Calculated properties

NaGaTe2 (I4/mcm) | r2SCAN (remark: without LO-TO splitting) | ω_max(Γ): 234 cm-1
ordered Ge0.25Si0.75O2 (C2), at 4 GPa | rigid-ion Morse (force field) (remark: without LO-TO splitting) | ω_max(Γ): 1077 cm-1
Cs2GeI6 (Fm-3m), -1.2% uniaxial strain along [110] | SevenNet-0 (machine-learned potential) (remark: without LO-TO splitting) | ω_max(Γ): 130 cm-1
HfCrCSi (R3m) | PET-OMat-S (machine-learned potential) (remark: without LO-TO splitting) | ω_max(Γ): 625 cm-1
ordered SnS1.25Se0.75 (Cm) | PET-OMat-S (machine-learned potential) (remark: without LO-TO splitting) | ω_max(Γ): 292 cm-1
ordered AlSe0.5S0.5, 2D sheet | r2SCAN (remark: without LO-TO splitting) | ω_max(Γ): 478 cm-1
InAl7P5As3 (Cm) | GFN1-xTB (tight binding) (remark: without LO-TO splitting) | ω_max(Γ): 412 cm-1
ordered Ta0.5Nb0.5N (P-6) | MACE-MPA-0 (machine-learned potential) (remark: without LO-TO splitting) | ω_max(Γ): 573 cm-1
ZnO (F-43m), -0.5% biaxial strain in the (111) plane | Tersoff (force field) (remark: without LO-TO splitting) | ω_max(Γ): 667 cm-1 [expt.: ZnO (P63mc): highest zone-centre phonon = 552 cm⁻¹ (the silent B1 mode, at 10 K, by inelastic neutron scattering, on a single crystal)]
SrTiO3 (STO) (Amm2), +3% uniaxial strain along [001], other dimensions held | PBE (remark: without LO-TO splitting) | ω_max(Γ): 571 cm-1 [expt.: unstrained SrTiO3 (cubic perovskite, Pm-3m): highest zone-centre phonon = 546 cm⁻¹ (earlier experimental reports)]
Al3Ga4As7 (R3m) | GFN1-xTB (tight binding) (remark: without LO-TO splitting) | ω_max(Γ): 349 cm-1
Mg5S4Te (R3m) | PET-OMAD-S+D3(BJ) (machine-learned potential) (remark: without LO-TO splitting) | ω_max(Γ): 395 cm-1
ordered Al0.25In0.75P (P-43m) | PET-OMat-S (machine-learned potential) (remark: without LO-TO splitting) | ω_max(Γ): 380 cm-1
VCoSi (F-43m), +3% uniaxial strain along [001] | PET-OMat-S+D3(BJ) (machine-learned potential) (remark: without LO-TO splitting) | ω_max(Γ): 377 cm-1
TaSe2, sheet, +2% uniaxial strain in its plane, at right angles to a shortest lattice vector | PBE (remark: without LO-TO splitting) | ω_max(Γ): 250 cm-1
ordered InSe0.5S0.5 (R3m) | PBE+D3(BJ) (remark: without LO-TO splitting) | ω_max(Γ): 261 cm-1